Simulation summary

Within r²SCAN, cubic V6RhSi [Pm-3, No. 200] is found to have an average DOS within approximately ±0.2 eV of the Fermi level of 1.124 states/eV per atom, a G_VRH of 104.9 GPa, a VRH-averaged elastic modulus E of 271.5 GPa, a second-order elastic constant C11 of 386.0 GPa, a second-order elastic constant C12 of 136.6 GPa and a second-order elastic constant C44 of 93.44 GPa.
Within r²SCAN, orthorhombic CsMgAgSe2 [Cmme, No. 67] is found to have a volume per atom of 30.5 Å3/atom.
Within HSE06, tetragonal SrLa2Zn3 [P4/mmm, No. 123] is found to have a calculated band gap of 0.00 eV.
Within PET-OMat-S (machine-learned potential), orthorhombic V4Pd [Fmmm, No. 69] is found to have a lowest Γ-point phonon frequency excluding acoustic modes (imaginary reported as negative) of 22.07 cm-1.
rhombohedral SrAu [R-3m, No. 166] was studied in vdW-DF-C09, where its volume per atom equals 33.4 Å3/atom. In the lab, SrAu (P21/m) shows a volume of 29.10 Å³/atom (diffraction).
Within PBEsol+D3(BJ), triclinic Rb2LiInBr2Cl4 [P-1, No. 2] is found to have a calculated lowest direct bandgap of 3.098 eV.
Within r²SCAN, KCuAl2Se4 [I-4] is found to have a calculated lowest direct bandgap of 1.522 eV.
Within r²SCAN+rVV10, trigonal NbTiN [P31m, No. 157] is found to have a formation energy per atom of -1.35 eV/atom.
Within r²SCAN, KNa3Pt2H4 [P-4m2] is found to have a lowest Γ-point phonon frequency excluding acoustic modes (imaginary reported as negative) of 56.26 cm-1, an average electronic part of the relative permittivity of 4.068 and a static refractive index n(0) averaged over directions of 2.017.
trigonal RuCo2Ag [P3m1, No. 156] (under an applied pressure of 3 GPa) was studied in LAK, where its average DOS within approximately ±0.2 eV of the Fermi level equals 0.771 states/eV per atom, its mean Fermi velocity ⟨v_F⟩ equals 3.532 10⁵ m/s, its electron spin polarization in an energy window around E_F equals -48.13 % and its max. atomic spin moment m_s equals 2.032 μB.
tetragonal Cs3Ag2Cl [P4/mmm, No. 123] was studied in HSE06, where its calculated band gap equals 0.34 eV.
rhombohedral HfS2 [R-3m, No. 166] (under an applied pressure of 1 GPa) was studied in HSE06+D3, where its relative change in volume ΔV/V_0 equals -3.942 %.
Zr3In2Al [P4/mmm] was studied in HSE06, where its formation energy per atom equals -0.45 eV/atom.
Within r²SCAN, rhombohedral CsWBr6 [R-3m, No. 166] (under biaxial strain of +1.5% in the (0001) plane) is found to have an average DOS within approximately ±0.2 eV of the Fermi level of 1.361 states/eV per atom, a strain-induced change in total energy of 1.190 meV per atom and a mean in-plane stress (negative in compression) of 0.288 GPa.
Nb2Pd3 [Immm] was studied in r²SCAN+SOC, where its calculated band gap equals 0.00 eV.
Within HSE06, trigonal Nb4VMo [P-3m1, No. 164] is found to have a bulk modulus B_0 of 192 GPa.